DFT results

Within r2SCAN meta-GGA, hexagonal Lu8Te (space group No. 189) ([11-20] axis strained uniaxially by -1%) is found to have a lattice parameter a of 8.942 Å, a c-axis length of 3.698 Å, a crystal density of 9.965 g/cc, a mean nearest-neighbor separation of 3.195 Å, a minimum first-shell distance around Te of 3.080 Å and a largest Te–ligand distance in the first coordination shell of 3.698 Å. Experimentally, unstrained Lu8Te (P-62m) has a = 9, c = 3.687 Å (diffraction).
Mo4AlS8 (space group F-43m) (-0.75% biaxial strain in the (001) plane) was studied in DFT (PBE), where its largest atomic spin magnetic moment equals 0.000 μ_B.
orthorhombic MgZnSiO4 (space group No. 74) (biaxially strained by +0.8% in the (001) plane) was studied in DFT (PBEsol), where its lattice parameter a equals 5.674 Å, its lattice constant b equals 5.805 Å, its c-axis length equals 8.443 Å, its crystal density equals 4.341 g/cc, its mean nearest-neighbor separation equals 1.856 Å and its minimum first-shell distance around Zn equals 2.038 Å.
Within DFT (PBEsol), PtNi3 (space group Cmmm) (+3% shear strain between [010] and [100]) is found to have an electronic density of states near the Fermi level (within about 0.2 eV) of 1.598 states/eV per atom, a spin polarization near the Fermi level of -67.70 %, a largest atomic spin magnetic moment of 0.754 μ_B, an energy relative to the unstrained structure of 4.712 meV per atom and a shear stress τ of 4.279 GPa.
cubic CaMgAgN (space group No. 216) was studied in DFT (PBEsol), where its crystal density equals 4.608 g/cc, its mean nearest-neighbor separation equals 2.793 Å, its lattice parameter a equals 6.451 Å and its mean bond length between the Ca site and its 8 nearest neighbours equals 2.793 Å.
monoclinic Na3F2Cl (space group No. 15) was studied in DFT (PBEsol), where its crystal density equals 2.482 g/cc, its mean nearest-neighbor separation equals 2.334 Å, its lattice parameter a equals 6.059 Å, its lattice constant b equals 10.91 Å, its c-axis length equals 6.085 Å and its interaxial angle β in the conventional cell equals 108.7 deg.
Within PET-OMat-S (machine-learned potential), monoclinic Sc5YN6 (space group No. 12) is found to have a softest optical mode frequency at q = 0 (negative if unstable) of 154.8 cm-1.
trigonal ordered WReSe3.5Te0.5 (space group No. 156) was studied in PBE+D3(BJ), where its V/N equals 20.2 Å³ per atom.
Within DFT (PBE), orthorhombic Ca3PSb (space group No. 25) (biaxially strained by -2.25% in the (010) plane) is found to have an energy relative to the unstrained structure of 5.852 meV per atom and a mean in-plane stress σ∥ (positive = tensile) of -1.175 GPa.
Within r2SCAN meta-GGA, monoclinic ordered Sn0.125Si0.875C (space group No. 8) ([001]–[010] shear strain: +1.5%) is found to have a mean nearest-neighbor separation of 1.891 Å, a minimum first-shell distance around Sn of 2.059 Å and a largest Sn–ligand distance in the first coordination shell of 2.134 Å.
InAl5N5Sb (space group P3m1) (+1% biaxial strain in the (0001) plane) was studied in r2SCAN meta-GGA (remark: doubtful), where its electronic density of states near the Fermi level (within about 0.4 eV) equals 0.110 states/eV per atom.
Within DFT (PBEsol), cubic ordered SrHf0.5Zr0.5O3 (space group No. 225) is found to have a softest optical mode frequency at q = 0 (negative if unstable) of -177.3 cm-1.
monoclinic AlB3N4 (space group No. 6) ([100] axis strained uniaxially by +2%) was studied in HSE06@PBE, where its calculated Eg (direct) equals 5.053 eV.
Within PET-MAD-S 1.6+D3(BJ) (machine-learned potential), trigonal ordered In0.25Ga0.75S (space group No. 156) is found to have a ΔHf of -0.80 eV/atom.
orthorhombic Ca2Mn2O5 (space group No. 55) was studied in DFT-LDA (remark: not the ground state), where its electronic density of states near the Fermi level (within about 0.4 eV) equals 0.172 states/eV per atom, its spin polarization near the Fermi level equals 18.04 % and its largest atomic spin magnetic moment equals 3.416 μ_B.
Within PBE+D3(BJ), monoclinic Al3B5As8 (space group No. 6) (external pressure of 1.5 GPa) is found to have a lattice parameter a of 6.149 Å, a lattice constant b of 3.272 Å, a c-axis length of 12.70 Å, a crystal density of 4.796 g/cc, a mean nearest-neighbor separation of 2.068 Å and a minimum first-shell distance around As of 2.002 Å.
Within DFT (PBE), a two-dimensional crystal of SnPtSe4 is found to have a mean nearest-neighbor separation of 2.570 Å, a thickness d from the bottommost to the topmost atom of 3.018 Å, a lattice parameter a of 3.810 Å, a lattice constant b of 6.581 Å and a mean bond length between the Se site and its 3 nearest neighbours of 2.634 Å.
Within SevenNet-l3i5 (machine-learned potential), cubic Zn2FeSi (space group No. 225) (remark: not the ground state; without LO-TO splitting) is found to have a highest-frequency Γ mode without LO–TO splitting of 246 cm-1.
Within DFT (PBEsol), monoclinic TiGeO4 (space group No. 14) (remark: without LO-TO splitting) is found to have a highest-frequency Γ mode without LO–TO splitting of 795 cm-1.
Within DFT (PBE), monoclinic PtNi3Si4 (space group No. 6) ([010] axis strained uniaxially by +3%) is found to have a largest Pt–ligand distance in the first coordination shell of 2.802 Å and an average transverse strain of -1.146 %.
orthorhombic Li12Au4SO11 (space group No. 38) was studied in DFT (PBEsol), where its ΔHf equals -1.35 eV/atom.
orthorhombic TaVN2 (space group No. 25) ([100] axis strained uniaxially by -3%) was studied in DFT (PBE), where its lattice parameter a equals 2.705 Å, its lattice constant b equals 2.883 Å, its c-axis length equals 4.950 Å, its crystal density equals 11.18 g/cc, its mean nearest-neighbor separation equals 2.123 Å and its minimum first-shell distance around N equals 2.104 Å.
Within PBE+D3(BJ), hexagonal ordered W0.5Mo0.5SSe (space group No. 187) ([1-100] axis strained uniaxially by +0.5%) is found to have a harmonic average of the effective mass of holes over crystal directions of 0.740 m_e, an energy relative to the unstrained structure of 0.255 meV per atom and a uniaxial normal stress (compression negative) of 1.024 GPa.
tetragonal ordered Ba0.5Sr0.5HfO3 (space group No. 123) (biaxially strained by +3% in the (001) plane) was studied in r2SCAN+rVV10, where its V/N equals 14.7 Å³ per atom.
rhombohedral GeSb2S4 (space group No. 166) was studied in rev-vdW-DF2, where its electronic density of states near the Fermi level (within about 0.2 eV) equals 0.389 states/eV per atom and its E − E(I-4m2) equals 130.2 meV per atom.
Within Stillinger-Weber (force field), Hg6S2Se3Te (space group P3m1) (-2% biaxial strain in the (0001) plane) is found to have an energy relative to the unstrained structure of 5.939 meV per atom and a mean in-plane stress σ∥ (positive = tensile) of -1.734 GPa.
Within PET-MAD-S 1.6 (machine-learned potential), Ta2Ag (space group Cmmm) is found to have a ΔHf of 0.30 eV/atom.
Within DFT (PBE), trigonal AlBN2 (space group No. 156) is found to have a static dielectric constant of 10.7.
Within DFT (PBEsol), ZnSiN2 (space group P3m1) (-1% uniaxial strain along [0001]) is found to have a V/N of 10.4 Å³ per atom.
orthorhombic Ta2WCN2 (space group No. 38) ([010] axis strained uniaxially by -3%) was studied in DFT (PBE), where its electronic density of states near the Fermi level (within about 0.2 eV) equals 0.138 states/eV per atom, its energy relative to the unstrained structure equals 14.66 meV per atom and its uniaxial normal stress (compression negative) equals -13.61 GPa.
cubic In (space group No. 229) was studied in DFT (PBE), where its V/N equals 27.9 Å³ per atom. In experiments on In (I4/mmm), the volume is 25.49 Å³/atom (diffraction).
hexagonal CdS (space group No. 194) was studied in DFT (PBE), where its ΔHf equals -0.47 eV/atom. As measured, CdS (greenockite, P63mc) has a formation enthalpy of -149.6 kJ/mol (298.15 K).